Simulation summary

compound; space group; case; experiment; theory; remark; result
B1 lanthanum mononitride; -; -; formation enthalpy = -299.2 kJ/mol (cubic, 298 K); BLYP; -; formation enthalpy -1.32 eV per atom
β-GaS; P63/mmc; -; bulk modulus = 37 GPa; PBE+D3, Reuss's bound, as under hydrostatic pressure; -; K_0 29 GPa
cubic ScNi; Pm-3m, no. 221; -; a = 3.171 Å (polycrystal, X-ray diffraction); r2SCAN; -; cell parameter a 3.146 Å
rhombohedral BiFeO3; R3c; -; -; PBE+U; -; formation enthalpy -1.57 eV per atom
orthorhombic lithium indium disulfide; Pna2_1, no. 33; -; band gap = 3.57 eV (298 K); HSE06; -; calculated E_gap 3.35 eV
monoclinic aluminium molybdate; -; -; -; PBE; -; ε_∞ 3.12
C14 HfMn2; P6_3/mmc, no. 194; -; -; r2SCANh; in its own antiferromagnetic order; magnetization M 0.00 μB/atom
Cs2W3O9(TeO3); P63; -; -; r2SCAN+D3, Reuss's bound, as under hydrostatic pressure; -; K_0 50 GPa
cubic perovskite potassium trifluoromanganate; Pm-3m, no. 221; -; -; LDA; -; formation enthalpy -2.60 eV per atom
orthorhombic Rb3Ti3O(PO4)3(P2O7); Pca2_1, no. 29; -; a = 18.297, b = 6.304, c = 14.794 Å (orthorhombic, single crystal, 296.15 K, single-crystal XRD, on the paper's own axes); PBE0; -; "cell parameter a 18.418 Å; lattice constant b 6.307 Å; lattice parameter c 14.863 Å"
orthorhombic Ba2InSbSe5; Cmc2_1, no. 36; -; -; PBE; -; calculated direct band gap 1.20 eV
orthorhombic NaIn(TeO3)2; Pbca, no. 61; -; -; HSE06; -; formation enthalpy -1.31 eV per atom
kotoite-type trinickel diborate; -; r2SCAN+U relaxed structure; -; HSE06; on the structure from r²SCAN+U; ε_∞ 3.61
tetragonal SCOC; I4/mmm, no. 139; -; -; PBE0; of the electrons alone, at long wavelengths; "index of refraction 1.92; birefringence 0.139"
IrS2; Pnma; -; optical gap = 0.9 eV (298 K); r2SCAN+D3; -; calculated direct band gap 0.76 eV
tephroite (dimanganese silicate); -; -; a = 10.599, b = 6.253, c = 4.901 Å (neutron powder diffraction, on the paper's own axes); vdW-DF2; -; "cell parameter a 10.787 Å; lattice constant b 6.373 Å; lattice parameter c 5.002 Å"
trigonal trimagnesium dibismuthide; -; -; -; MS2; -; average volume per atom 27.6 Å3/atom
AuCu3-type TmIn3; -; -; a = 4.561 Å (ordered Cu3Au type); HSE06; -; cell parameter a 4.592 Å
Ag2MoO4; Fd-3m; -; formation enthalpy = -838.2 kJ/mol (powder, 298.15 K, solution calorimetry); HSEsol; -; formation enthalpy -1.17 eV per atom
xenotime yttrium(III) phosphate; -; -; -; BLYP; the highest polar mode's; ν_TO(Γ) 987 cm^-1
Cs2ZnGe3Te8; P212121; -; band gap = 1.07 eV (orthorhombic); r2SCAN0; -; calculated direct band gap 2.14 eV
W5Si3-type Cr5Si3; -; -; formation enthalpy = -64 kcal/mol (298 K); PET-OMATPES (a learned potential that was trained on r2SCAN), at its own relaxed structure and not DFT's; -; formation enthalpy -0.32 eV per atom
hcp thulium; -; -; shear modulus = 30.5 GPa (hcp, 300 K), Young's modulus = 75 GPa, Poisson's ratio = 0.213 (298 K), C11 = 92.5 GPa (ultrasonic velocities at room temperature), C12 = 33.5 GPa (ultrasonic velocities at room temperature); r2SCAN+D4; -; "polycrystalline shear modulus G 33.4 GPa; polycrystalline Young's modulus E 80.7 GPa; orientation-averaged Poisson's ratio 0.208; C11 94.5 GPa; C12 32.6 GPa; C13 17.9 GPa"
tetragonal RhSn2; I4/mcm, no. 140; -; -; HSE06, corrected for spin-orbit coupling; -; formation enthalpy -0.51 eV per atom
B20 cobalt monosilicide; -; -; -; PBEsol; -; magnetization M 0.00 μB/atom
orthorhombic Ba2SmInTe5; Cmc2_1, no. 36; -; a = 4.535, b = 20.151, c = 14.086 Å (153 K, diffraction, on the paper's own axes); r2SCAN+rVV10; -; "cell parameter a 4.571 Å; lattice constant b 20.313 Å; lattice parameter c 14.190 Å"
rhombohedral trinickel tellurate; R3, no. 146; -; a = 5.106, c = 13.762 Å (295 K, X-ray powder diffraction); vdW-DF3-opt2; -; "cell parameter a 5.111 Å; lattice parameter c 13.803 Å"
orthorhombic dicadmium stannate; -; -; volume = 12.51 Å³/atom (diffraction); BEEF-vdW; -; average volume per atom 13.4 Å3/atom
cubic PrFe4P12; Im-3, no. 204; -; -; optB86b-vdW; -; K_0 161 GPa
monoclinic nickel diphosphide; -; at the r2SCAN geometry; optical gap = 0.73 eV (298 K); LC-ωPBE; -; calculated E_gap 5.19 eV
tetragonal lanthanum tetraboride; P4/mbm, no. 127; -; volume = 11.21 Å³/atom (diffraction); r2SCAN0; -; average volume per atom 11.1 Å3/atom
rhombohedral chromic sulphate; R-3, no. 148; -; volume = 12.30 Å³/atom (diffraction); PBE0; -; average volume per atom 12.6 Å3/atom